Cd1 Co2 Ge1 (space group Fm-3m) was studied in r2SCAN meta-GGA, where its V/N equals 13 Å3/atom.

Cd1 In2 (space group Fm-3m) was studied in r2SCAN meta-GGA, where its density of states within about 0.2 eV of the Fermi energy equals 0.370 states/eV per atom, its modulus of rigidity (Hill average) equals 6.17 GPa, its aggregate Young's modulus Y (VRH) equals 17.63 GPa, its C11 equals 48.02 GPa, its C12 equals 37.82 GPa and its C44 equals 7.01 GPa.

Within HSE06 hybrid DFT, N2 Sc1 Y1 (space group P4/nmm) (using the ScInN2 cell parameters) is found to have a theoretical band-gap energy of 0.9 eV.

In experiments on PbF2 (Fm-3m), the band gap is 5.0 eV (cubic). cubic lead difluoride was studied in DFT (PBE), where its theoretical band-gap energy equals 4.4 eV.

Within PET-OMAD-S (machine-learned potential), As1 Si1 W1 (space group P4/nmm) is found to have a compression modulus of 178 GPa.

In experiments on NbC (Fm-3m), the volume is 11.16 Å³/atom (diffraction). rock-salt NbC (space group Fm-3m) was studied in DFT (PBEsol), where its V/N equals 11 Å3/atom.

Si2 Sn2 Sr1 (space group P-3m1) was studied in DFT (PBE), where its V/N equals 27 Å3/atom.

antiperovskite Sc3InN was studied in AM05, where its density of states within about 0.2 eV of the Fermi energy equals 0.462 states/eV per atom.

Experimentally, KI (Fm-3m) has a = 7.052 Å (NaCl structure, x-ray diffraction) and a density of 3.13 g/cm³ (theoretical density). potassium iodide (space group Fm-3m) was studied in DFT (PBEsol), where its lattice parameter a equals 7.015 Å, its ρ_calc equals 3.195 g/cm^3, its mean nearest-neighbor separation equals 3.507 Å and its mean interatomic distance between potassium and its 6 nearest neighbouring atoms equals 3.507 Å.

Within PET-MAD-S 1.6 (machine-learned potential), LaAg3B2 (space group P6/mmm) is found to have a compression modulus of 111 GPa.

Measurements on BP (F-43m) find a smallest direct gap of 4.25 eV (film, photo- and electroreflectance). Within DFT (PBEsol), c-boron monophosphide is found to have a theoretical minimum direct energy gap of 3.374 eV.

Measurements on LiF (Fm-3m) find a band gap of 13.7 eV (rock salt, mostly low-temperature values). Within HSE06 hybrid DFT, LiF (space group Fm-3m) is found to have a theoretical band-gap energy of 11.6 eV.

Within DFT (PBEsol), caesium auride (space group Pm-3m) ((001) in-plane biaxial strain of +1%, no out-of-plane cell relaxation) is found to have an energy difference ΔE with respect to the unstrained lattice of 0.385 meV per atom and a mean biaxial stress (tension positive) of 0.326 GPa.

Within DFT (PBEsol), CaAl2Si2-type BaCd2As2 (space group P-3m1) (remark: without LO-TO splitting) is found to have a top zone-centre optical mode of 165 cm^-1.

ZrHfN2 (space group P-6m2) was studied in DFT (PBEsol), where its formation energy per atom equals -1.9 eV per atom.

YTlTe2 (space group R-3m) was studied in DFT (PBEsol), where its modulus of rigidity (Hill average) equals 21.66 GPa, its aggregate Young's modulus Y (VRH) equals 54.07 GPa, its C11 equals 62.17 GPa, its C12 equals 16.92 GPa and its C13 equals 26.12 GPa.